First-principles data

Formula & Space group & Case & measured & Method & Remark & Result \\
\hline
Ir2 P3 Ru1 Sc3 & Amm2 & - & - & PET-OMat-S (machine-learned potential) & - & Hill-averaged shear modulus G$_H$ 81.54 GPa; Hill Young's modulus E$_H$ 211.2 GPa; ν$_H$ 0.295 \\
gamma-MoC & P-6m2 & (11-20) surface, 4.4 Å film & - & MACE-MPA-0 (machine-learned potential) & - & γ$_{surf}$ 3.1 J m⁻² \\
As1 Na2 Sb1 Zn2 & P4mm & Li substituting for Zn (Li$_{\mathrm{Zn}}$), dopant: Li, 12.5% & - & PBEsol & - & D(E) averaged from about 0.4 eV below to about 0.4 eV above E$_F$ 0.144 states/eV per atom \\
Al1 As2 Ga1(0 1 0) surface & Cm & t$_{film}$ = 11.9 Å & - & LDA & - & IP 5.4 eV \\
C1 Ta1 V1(11-20) surface & P3m1 & t$_{film}$ = 7.6 Å & - & PBE & - & electron work function 3.6 eV \\
C1 N2 Ta2 W1 & Amm2 & - & - & PBEsol & - & D(E) averaged from about 0.2 eV below to about 0.2 eV above E$_F$ 0.058 states/eV per atom; Hill-averaged shear modulus G$_H$ 266.5 GPa; Hill Young's modulus E$_H$ 646.1 GPa \\
Cr1 Na1 Se2 & R-3m & Mg substituting for Cr (Mg$_{\mathrm{Cr}}$), dopant: Mg, 14.3% & - & PBEsol & - & net spin magnetic moment per cell 17 Bohr magnetons; largest atomic spin magnetic moment 2.907 Bohr magnetons \\
rock-salt ScN(0 0 1) surface & - & t$_{film}$ = 8.9 Å & - & PET-OMAD-S (machine-learned potential) & - & γ$_{surf}$ 1.4 J m⁻² \\
demicheleite-(Br) (BiSBr) & - & Ge substituting for Bi (Ge$_{\mathrm{Bi}}$), substitution level 1/8 & undoped BiSBr (Pnma): band gap = 1.95 eV (experimental value quoted from Springer Materials) & r²SCAN+D3(BJ) & - & computed largest gap near E$_F$ 0.993 eV; computed gap between the highest occupied and lowest unoccupied levels 0.873 eV \\
Al6 Co1 Ni1 Ru1 & P3m1 & - & - & PET-OMat-S (machine-learned potential) & - & enthalpy of formation -0.3 eV per atom \\
Sb2Se3 & Pnma & - & band gap = 1.2 eV (orthorhombic) & HSE06+D3(BJ) & - & computed electronic band gap 1.2 eV \\
TiO$_2$-II(0 0 1) surface & - & t$_{film}$ = 7.4 Å & TiO2 (rutile, P42/mnm): mean surface energy = 2.2 J/m² (anhydrous surface) & SCAN & doubtful: it includes the strain energy of another functional's geometry & γ$_{surf}$ 1.5 J m⁻² \\
Ga1 In1 O3 & R3c & - & - & PBE & - & unit cell dimension a 5.323 Å; length of lattice vector c 14.03 Å; volumetric mass density 6.731 g/cc; nearest-neighbor distance averaged over all atoms 1.998 Å; average distance from Ga to its 6 nearest neighbors 2.054 Å \\
In1 S4 Tl3 & I422 & - & - & PET-OMat-S (machine-learned potential) & - & volume 27 A^3/atom \\
Nb5 Sb4 & I4/m & neutral H interstitial (H$_{\mathrm{i}}$), 27-site supercell, all Δμ = 0 relative to the elemental phases & - & PBE & - & formation enthalpy -0.4 eV \\
Co1 Ir1 Si2 & - & (001) thin film, ca. 9 Å thick, outermost iridium exchanged for platinum & - & PBE+SOC & - & electron work function 4.7 eV \\
O3 Pb1 Ti1 & Pmm2 & P substituting for O (P$_{\mathrm{O}}$) (site 1 of 3), biaxial ε$_∥$ = +0.75% on (100), doping level 1/18 & - & PBEsol & - & unit cell dimension a 4.097 Å; cell parameter along the b axis 3.903 Å; length of lattice vector c 4.241 Å; average distance from the dopant site to its 2 nearest neighbors 2.423 Å; relative change in volume per atom 6.453 % \\
δ-TiN(1 1 0) surface & - & t$_{film}$ = 7.4 Å & TiN (Fm-3m): work function = 3.74 eV & vdW-DF & - & electron work function 2.9 eV \\
Ge2 Pd1 Ru1(0 1 0) surface & Pmn2$_1$ & t$_{film}$ = 5.8 Å & - & MACE-MPA-0 (machine-learned potential) & - & γ$_{surf}$ 1.5 J m⁻² \\
r-BN & - & 2D sheet, 2-layer-thick film & - & r²SCAN+rVV10 & doubtful & IP 6.0 eV \\
In2 P1 Sb1(11-20) surface & P3m1 & t$_{film}$ = 4.4 Å & - & PBE & - & IP 5.2 eV \\
tetragonal GeAs(1 0 0) surface & - & t$_{film}$ = 16.8 Å & - & PBE & - & electron work function 4.8 eV \\
tetragonal rutile VO$_2$(1 0 0) surface & - & t$_{film}$ = 6.9 Å & - & PET-OMat-S (machine-learned potential) & - & γ$_{surf}$ 1.0 J m⁻² \\
WMoS4 & Pmmn & sheet, 1 layer & - & PBE & doubtful: it includes the strain energy of another functional's geometry & enthalpy of formation -0.9 eV per atom \\